Crystal; Symmetry; Method; Result; experiment
K₃Tl₃CoO₈; R3̄m, rhombohedral; HSE06 hybrid DFT; calculated VBM–CBM gap 1.8 eV; -
LaI3; Cmcm; r²SCAN + SOC; r2SCAN+SOC band gap 1.96 eV; band gap = 3.3 eV